Task: estimate the PET-MAD-S 1.6 (machine-learned potential) result for SnSc2Se4 [I-4m2] (remark: without LO-TO splitting).
Answer: ω_max(Γ) 258 1/cm

Q: What does PET-OMat-S (machine-learned potential) give for Sn2Si3Ge5 [R3m]?
A: The Hill shear modulus is 36.85 GPa, the modulus of elasticity (Hill average) is 91.15 GPa, the C11 is 110.0 GPa, the C12 is 30.89 GPa, the C13 is 28.78 GPa and the C33 is 123.1 GPa.

Q: What does SCAN give for InGa2N3 [P3m1]?
A: The computed band gap is 0.72 eV.

Q: What does WC give for Ni2Ge (dinickel germanide) [P63/mmc] ((0001)-plane biaxial strain: +1%)?
A: The electronic density of states near the Fermi level (within about 0.2 eV) is 0.617 states/eV per atom, the strain energy is 2.828 meV/atom and the avg. in-plane stress (+ = tension) is 3.764 GPa.

Q: What does PBE give for PtAgCuAl [Pmmm] ((001) biaxial strain, ε∥ = +2%, ε⊥ = 0)?
A: The electronic density of states near the Fermi level (within about 0.2 eV) is 0.390 states/eV per atom, the Fermi velocity averaged over the Fermi surface is 6.779 10⁵ m/s, the strain energy is 12.17 meV/atom and the avg. in-plane stress (+ = tension) is 6.168 GPa.

Task: estimate the PBE result for Cr4MnBi2 [I4/mcm].
Answer: largest local spin magnetic moment μ_spin 1.740 Bohr magnetons

Q: What does PBE give for BiGaO3 [C2/m] (uniaxial strain ε = +1.6% along [001])?
A: The unit-cell parameter a is 12.23 angstrom, the unit-cell edge length b is 3.229 angstrom, the cell length c is 7.287 angstrom, the theoretical density is 7.785 g/cm3, the average nearest-neighbor distance ⟨dNN⟩ is 2.051 angstrom and the shortest O nearest-neighbour distance is 1.939 angstrom.

Q: What does PBE give for CrF2 (chromium(II) fluoride) [P21/c] (uniaxial strain ε = +1.5% along [100])?
A: The largest local spin magnetic moment μ_spin is 4.060 Bohr magnetons.
Experimentally, unstrained CrF2 (monoclinic distorted rutile, P21/c) has an ordered moment of 3.6 μB (for Cr, neutron powder diffraction).

Task: estimate the PBE result for TmVO4 [I41/amd] (+1% uniaxial strain along [110]).
Answer: unit-cell parameter a 7.167 angstrom, cell length c 6.283 angstrom, theoretical density 5.843 g/cm3, average nearest-neighbor distance ⟨dNN⟩ 1.820 angstrom, shortest O nearest-neighbour distance 1.723 angstrom and longest O–neighbour distance in the first coordination sphere 1.723 angstrom
In experiments on unstrained TmVO4 (tetragonal, I41/amd), a = 7.014, c = 6.223 Å.

Q: What does WC give for α-strontium?
A: The average volume per atom is 52.0 A^3/atom.
Experimentally, it has a volume of 56.32 Å³/atom (diffraction).

Task: estimate the PBEsol result for HfTe2 (hafnium ditelluride) [Fd-3m].
Answer: theoretical density 8.113 g/cm3, average nearest-neighbor distance ⟨dNN⟩ 2.867 angstrom, unit-cell parameter a 11.24 angstrom and average distance from the Hf site to its 6 nearest neighbors 2.867 angstrom

Q: What does MACE-MPA-0 (machine-learned potential) give for PbRu3O8 [C2/m] (-3% [001] uniaxial strain, lateral dimensions fixed)?
A: The strain energy is 6.978 meV/atom and the tension-positive uniaxial stress is -6.301 GPa.